Simulation summary

Sn4S7Se in Cm, +2% uniaxial strain along [001] by DFT-r2SCAN → electron band mass 0.40 m0
ordered ZrIn$_{1.5}$Al$_{1.5}$ in P-4m2, #115, uniaxial strain ∥ [001]: +3% by PET-OMAD-S (machine-learned potential) → strain energy 3.496 meV atom⁻¹, uniaxial tensile stress (negative in compression) 2.221 GPa
SrBaTi$_2$O$_6$ in P4/mmm, #123, +2% (001) biaxial strain by PET-OMat-S (machine-learned potential) → strain energy 9.615 meV atom⁻¹, average in-plane stress (tensile positive) 5.828 GPa
NiAuIn$_2$ in P2/m, #10, +1.5% equibiaxial strain in (100), other strain components zero by DFT-PBEsol (remark: doubtful) → strain energy 5.401 meV atom⁻¹
HgZnSSe in P3m1 by MACE-MPA-0 (machine-learned potential) → ΔE$_f$ -0.41 eV/atom
Lu$_2$YN$_3$ in Immm, #71 by DFT-HSE06 → calculated electronic band gap 0.98 eV
TaWS2Se2 in P-6m2, +1.6% uniaxial strain along [11-20] by DFT-PBE → near-Fermi-level density of states (DOS, window half-width ≈ 0.2 eV) 0.433 states/eV per atom
InB3N4 in P-43m by r2SCAN+D4 → G$_H$ 150.0 GPa, Young's modulus (Voigt–Reuss–Hill average) 382.4 GPa, C$_{11}$ 470.9 GPa, C$_{12}$ 189.2 GPa, C$_{44}$ 156.4 GPa
calcite-type cobalt carbonate, FM by DFT (LDA) → ΔE$_f$ -1.33 eV/atom [observed: CoCO3 (R-3c): formation enthalpy -713 kJ/mol, or -1.478 eV/atom (298 K)]
alpha-silicon nitride, +3% (11-20) biaxial strain by DFT-PBEsol → volume 11.0 A^3/atom [observed: unstrained Si3N4 (P31c): volume 10.49 Å³/atom (diffraction)]
ordered GeTe$_{0.5}$Se$_{0.5}$ in Pmc2$_1$, #26, uniaxial strain ∥ [100]: -1.2% by DFT (LDA) → calculated electronic band gap 0.30 eV
Si$_2$N$_2$O (disilicon dinitride oxide) in Cmc2$_1$, #36, uniaxial strain ∥ [100]: -2% by PET-MAD-S 1.6+D3(BJ) (machine-learned potential) → lowest zone-center optical phonon frequency (negative if imaginary) 182.1 cm-1